Computed values

| formula | space group | case | method | cell volume per atom [Å³ per atom] | experimental value |
|---|---|---|---|---|---|
| 1T-PtS2 | P-3m1 | at a pressure of 6 GPa | HSE06+D3(BJ) | 15.4 | PtS2 (P-3m1) at ambient pressure: volume = 18.26 Å³/atom (diffraction) |
| WRh2Al | I4/mmm | - | DFT (PBEsol) | 14.1 | - |
| FeB-type MnB | Pnma | (100) in-plane biaxial strain of +2% | PET-OMat-S (machine-learned potential) | 8.6 | unstrained MnB (Pnma): volume = 8.58 Å³/atom (diffraction) |
| HfRu2Ge | P4/mmm | - | MS2 | 14.9 | - |
| Nb4Pt | Fmmm | - | r2SCAN meta-GGA | 17.4 | - |
| MgCdO2 | R-3m | (0001) in-plane biaxial strain of +1.6% | DFT (PBEsol) | 11.4 | - |
| YScF6 | Fm-3m | - | r2SCAN meta-GGA | 18.5 | - |
| Tl3TeBr | C2/m | (100) in-plane biaxial strain of -1.5% | WC | 34.8 | - |
| Cs6Au2IBr3 | C2 | - | r2SCAN meta-GGA | 50.4 | - |
| In4P2AsSb | P3m1 | (0001) in-plane biaxial strain of -2% | DFT-LDA | 26.9 | - |
| W3Mo5 | P4mm | - | EAM (force field) | 15.8 | - |
| Rb2NaTiOF5 | I4mm | - | DFT (PBEsol) | 15.2 | - |
| TiNbCu2 | P4/mmm | - | r2SCAN+D3(BJ) | 14.0 | - |
| Ru4Al3Ga | Im-3m | - | r2SCAN meta-GGA | 13.3 | - |
| SrPd2SiAs | I4mm | - | MS1 | 18.9 | - |
| CdHgSe2 | Cm | +1.5% biaxial strain in the (001) plane | PBEsol+D3 | 27.0 | - |
| Pd3ZnO6 | Cmmm | - | r2SCAN+rVV10 | 10.9 | - |
| RbNaMgO2 | C2/c | at a pressure of 5 GPa | MACE-MPA-0 (machine-learned potential) | 15.2 | - |
| ScInS2 | R3m | - | PET-OMAD-S (machine-learned potential) | 21.5 | - |
| V2S5 | P21/m | - | DFT-LDA | 18.7 | - |
| Cr2CP2 | R-3m | - | rVV10 | 11.3 | - |
| PdZn3 | I4/mmm | - | r2SCAN+SOC | 13.9 | - |
| NiSb2 | Pnnm | - | PET-OMat-S (machine-learned potential) | 21.5 | volume = 19.00 Å³/atom (diffraction) |
| KNaO | P4/nmm | - | WC | 16.4 | - |